{"compound": "BaCoNiP2", "system": "(100) thin film, about 8 Å thick", "method": "r2SCAN meta-GGA", "remark": "doubtful", "density of states within about 0.2 eV of the Fermi level [states/eV per atom]": 0.564}
{"compound": "tetragonal zircon bismuth vanadium tetraoxide", "method": "DFT (PBEsol)", "calculated widest gap near the Fermi level [eV]": 2.537, "calculated gap between filled and empty levels [eV]": 2.537}
{"compound": "RbCl (rubidium chloride)", "space_group": "#160", "system": "S dopant on a Cl site (site 2 of 2), 12.5% S", "method": "HSE06 hybrid DFT", "remark": "doubtful: differences from other cells or methods may come from unequal k-meshes, smearings or other settings", "largest spin moment on one atom [μB]": 0.511}
{"compound": "Co4MgTi3", "space_group": "#166", "system": "Ni dopant on a Co site (next to 6 Co, 1 Mg and 7 Ti), 1 in 16", "method": "r2SCAN meta-GGA", "lattice constant a [Å]": 4.216, "lattice constant c [Å]": 20.67, "mean distance from the doped site to its 14 nearest neighbours [Å]": 2.749, "change in volume per atom [%]": 0.264}
{"compound": "Br4InK2Na", "space_group": "#10", "system": "Tl dopant on an In site, 1 in 4", "method": "r2SCAN meta-GGA", "calculated widest gap near the Fermi level [eV]": 3.296, "calculated gap between filled and empty levels [eV]": 3.296}
{"compound": "Hf3N8Y5", "space_group": "#166", "system": "neutral Hf interstitial, 32-atom cell, from the pure elements", "method": "r2SCAN meta-GGA", "defect formation energy [eV]": 11.67}
{"compound": "HfN7Ti4Zr2", "space_group": "#160", "method": "MS-B86bl", "density of states within about 0.4 eV of the Fermi level [states/eV per atom]": 0.375}
{"compound": "AgAuSn", "space_group": "F-43m", "method": "HSE06 hybrid DFT", "density of states within about 0.2 eV of the Fermi level [states/eV per atom]": 0.327, "mean Fermi velocity [10⁵ m/s]": 12.74}
{"compound": "Pd3Pt5Si2Ge6", "space_group": "Pm", "system": "neutral Pd-on-Pt antisite (next to 5 Ge, 2 Pd, 2 Pt and 1 Si), 32-atom cell, from the pure elements", "method": "PET-OMat-S (machine-learned potential)", "defect formation energy [eV]": 0.08}
{"compound": "MnFePt2Ni12", "space_group": "P4/mmm", "system": "neutral Ni vacancy (next to 2 Fe, 8 Ni and 2 Pt), 32-atom cell", "method": "r2SCAN meta-GGA", "density of states within about 0.4 eV of the Fermi level [states/eV per atom]": 0.928, "net spin moment of the cell [μB]": 31.86, "largest spin moment on one atom [μB]": 3.668}
{"compound": "Hf2N3Y2", "space_group": "#12", "system": "neutral N vacancy (next to 3 Hf and 3 Y), 35-atom cell, from the pure elements", "method": "PET-OMat-S (machine-learned potential)", "defect formation energy [eV]": 4.24}
{"compound": "Cr5W", "space_group": "#2", "method": "r2SCAN meta-GGA", "volume [Å³ per atom]": 12.2}
{"compound": "AlAsInSb", "space_group": "#160", "method": "r2SCAN meta-GGA", "lattice constant a [Å]": 4.347, "lattice constant c [Å]": 21.19}
{"compound": "Bi2LaY", "space_group": "#166", "method": "HISS", "density of states within about 0.4 eV of the Fermi level [states/eV per atom]": 0.084}
{"compound": "BiInO4", "space_group": "#13", "system": "N dopant on an O site (next to 2 Bi and 1 In), 1 in 16", "method": "TASK", "calculated widest gap near the Fermi level [eV]": 0.342, "calculated gap between filled and empty levels [eV]": 0.342}
{"compound": "HfS4Ti", "space_group": "#4", "system": "(100) facet, 17.4 Å film", "method": "SCAN+rVV10", "ionization potential [eV]": 6.32}
{"compound": "Ge2Ru3V", "space_group": "#123", "method": "r2SCAN meta-GGA", "net moment [μB per atom]": 0.17}
{"compound": "NSc2TiZn", "space_group": "#123", "method": "BLYP", "density of states within about 0.4 eV of the Fermi level [states/eV per atom]": 0.628}
{"compound": "γ-palladous chloride", "space_group": "#14", "method": "HSE06 hybrid DFT", "calculated smallest direct gap [eV]": 2.389, "hole mass (harmonic mean over directions) [m_e]": 1.528}
{"compound": "La2O2Zn", "space_group": "#139", "system": "neutral Zn vacancy, 25-atom cell", "method": "HISS", "density of states within about 0.4 eV of the Fermi level [states/eV per atom]": 0.376}
{"compound": "CdO4Zn3", "space_group": "#121", "system": "Ga dopant on a Cd site, 1 in 4", "experiment": "CdO4Zn3 (alloy, P63mc): band gap = 2.46 eV (film, near-band-edge luminescence)", "method": "BEEF-vdW", "calculated widest gap near the Fermi level [eV]": 0.484, "calculated gap between filled and empty levels [eV]": 0.000}
{"compound": "MnNiS4", "space_group": "Imma", "system": "N substituting for S (next to 2 Mn and 1 Ni), 12.5% N", "method": "BEEF-vdW", "remark": "not the ground state", "density of states within about 0.4 eV of the Fermi level [states/eV per atom]": 0.386, "spin polarisation near the Fermi level [%]": -2.78, "net spin moment of the cell [μB]": 4.516, "largest spin moment on one atom [μB]": 2.550}
{"compound": "CaRu2O6", "space_group": "P-31m", "system": "neutral Ca-on-Ru antisite, 27-atom cell", "method": "PBEsol+SOC", "remark": "doubtful: a missing or small moment may come from starting with too little spin, or none", "net spin moment of the cell [μB]": 0.169, "largest spin moment on one atom [μB]": 0.039}
{"compound": "F8NiY2", "space_group": "#12", "system": "(110) facet, 16.5 Å film", "method": "DFT (PBEsol)", "remark": "doubtful: two programs disagree under PBEsol", "calculated band gap [eV]": 1.34}
{"compound": "BaRhF6 (barium hexafluoridorhodate(IV))", "space_group": "#166", "system": "O dopant on a F site, 1 in 18", "method": "DFT (PBEsol)", "substitution energy [eV]": 1.82}
{"compound": "Ca2PtAl3", "space_group": "R-3m", "method": "DFT (PBEsol)", "elastic constant C33 [GPa]": 166.0, "elastic constant C44 [GPa]": 53.26, "Poisson's ratio (Hill average)": 0.232}
{"compound": "Cu2GeHgSe3Te", "space_group": "#8", "system": "Si dopant on a Ge site, 1 in 4", "method": "r2SCAN meta-GGA", "density of states within about 0.4 eV of the Fermi level [states/eV per atom]": 0.129}
{"compound": "Sn4Zn", "space_group": "#15", "system": "neutral Ar interstitial defect, 30-atom cell", "method": "DFT (PBEsol)", "remark": "doubtful: the cells may differ in a second way, such as a distortion that only some of them made, so their differences needn't come from the stated change", "density of states within about 0.4 eV of the Fermi level [states/eV per atom]": 0.454}
{"compound": "AuInZr", "space_group": "#186", "system": "(11-20) facet, 11.4 Å film", "method": "HSE06 hybrid DFT", "calculated band gap [eV]": 0.00}
{"compound": "AsFLaRh", "space_group": "#129", "system": "(101) facet, 7.3 Å film", "method": "DFT (PBEsol)", "electron affinity [eV]": 2.64}
{"compound": "Al2GaInN4", "space_group": "#12", "system": "neutral N vacancy (next to 3 Al, 2 Ga and 1 In), 32-atom cell", "method": "r2SCAN meta-GGA", "mean outward shift of the defect site's first shell of neighbours [Å]": 0.010, "largest shift of a host atom [Å]": 0.511}
{"compound": "C2HfN2Ti3", "space_group": "#47", "system": "neutral N vacancy (next to 2 Hf and 4 Ti), 32-atom cell, from the pure elements", "method": "r2SCAN meta-GGA", "defect formation energy [eV]": 3.22}